Computed values

Within r²SCAN+rVV10, beta-MnS is found to have a net spin moment of 0.00 Bohr magnetons per atom.
Within r²SCAN, AlIn3Li2Ge2Sb2 (C2) is found to have a net spin moment of 0.00 Bohr magnetons per atom.
Sn2AlF7 (C2/m) was studied in r²SCAN, where its net spin moment equals 0.00 Bohr magnetons per atom.
In the lab, Co2HfSn (Fm-3m) shows a net moment of 0.502 μB/atom (or 2.15 when corrected for impurity phases, extrapolated to 0 K, by SQUID magnetometry, on an arc-melted, annealed sample). Within r²SCAN, Heusler Co2HfSn (Fm-3m) is found to have a net spin moment of 0.50 Bohr magnetons per atom.
Within r²SCAN, Ir5Ca (P6/mmm) is found to have a net spin moment of 0.08 Bohr magnetons per atom.
CoFe3P4O16 (Pm) was studied in r²SCAN+U, where its net spin moment equals 0.04 Bohr magnetons per atom.
Mo3ZnTe4 (P1) was studied in r²SCANh, where its net spin moment equals 0.00 Bohr magnetons per atom.
Within r²SCAN, HgCuAgGeTe4 (I-4) is found to have a net spin moment of 0.00 Bohr magnetons per atom.
BiSnHg2Ra4 (P4/mmm) was studied in PBEsol, where its net spin moment equals 0.00 Bohr magnetons per atom.
Within r²SCANh, TiPoO4 (C2/c) is found to have a net spin moment of 0.00 Bohr magnetons per atom.
Ge4O3S5 (P2) was studied in r²SCAN, where its net spin moment equals 0.00 Bohr magnetons per atom.
Within r²SCAN+rVV10, Sc4Sb3Te (Cmmm) is found to have a net spin moment of 0.00 Bohr magnetons per atom.